crystal; space group; system; method; remark; result; expt.
Hf3VC4; Pm-3m; Y substituting for Hf, 1 in 12; HSE; -; density of states within about 0.4 eV of the Fermi energy 0.226 states/eV per atom; -
tantalum diarsenide (TaAs2); -; slab model of the (101) surface, about 10 Å thick, with Si for the outermost As; LDA; -; work function 4.9 eV; -
cobaltous sulfate (CoSO4); Pnma, no. 62; -; PBE0; not the ground state; "calculated widest band gap in the vicinity of the Fermi level 5.600 eV; calculated energy of the lowest unoccupied state relative to the highest occupied state 5.600 eV; max. atomic spin moment m_s 2.699 μB"; ordered moment 3.8 μB (β, for Co, 4.2 K)
PtSiS; -; slab model of the (100) surface, about 9 Å thick; N12-SX; -; ionization energy 5.1 eV; -
L12 Cu3Al; Pm-3m; -; LDA; -; density of states within about 0.4 eV of the Fermi energy 0.292 states/eV per atom; -
Ba2NiBiO6; I4/mmm, no. 139; -; GGA-PBEsol; doubtful; density of states within about 0.4 eV of the Fermi energy 0.715 states/eV per atom; -
scheelite-type RbO4I (001); -; 6.5 Å film; r²SCAN; -; ionization energy 7.9 eV; -
MgV2O5; Cmcm; -; GGA-PBEsol; -; "unit-cell parameter a 3.655 angstrom; b 10.03 angstrom; c 10.96 angstrom"; a = 3.692 Å (X-ray diffraction, on the paper's own axes)
Hf2ZrS4Te2; P-3m1, no. 164; neutral tellurium-on-sulfur antisite defect (next to 3 Hf), 36-atom cell, from the pure elements; rVV10; -; E_form 1.6 eV; -
Na4MoN2S2; P-1; -; GGA-PBEsol; -; mean atomic volume 20 Å³ per atom; -
InGa4AlSb6; Cm, no. 8; neutral vacancy on the gallium sublattice (site 2 of 2), 36-atom cell, from the pure elements; MACE-MPA-0 (machine-learned potential); -; E_form 1.5 eV; -
Ga3NAsSb (010); Cm, no. 8; 7.6 Å film; GGA-PBEsol; -; surface formation energy 0.4 J/m²; -